Computed values

crystal	symmetry	case	experiment	theory	remark	calculated direct band gap [eV]
1T-HfS2	-	[1-100]–[11-20] shear strain: +2.4%	-	HSE06+D3(BJ)	-	2.746
RbBiO2	C2/c	-	-	revM06	-	4.776
NaLiAu2F8	C2/m	-	-	GW (G0W0 from r2SCAN)	-	6.645
herzenbergite (SnS)	-	biaxial ε∥ = +3%, (100) plane	unstrained SnS (orthorhombic puckered-layer (Pmcn), Pnma): smallest direct gap 1.28 eV (300 K, polarized reflection/transmission)	DFT (LDA)	doubtful: the result may owe much to the strain of another method's geometry	1.225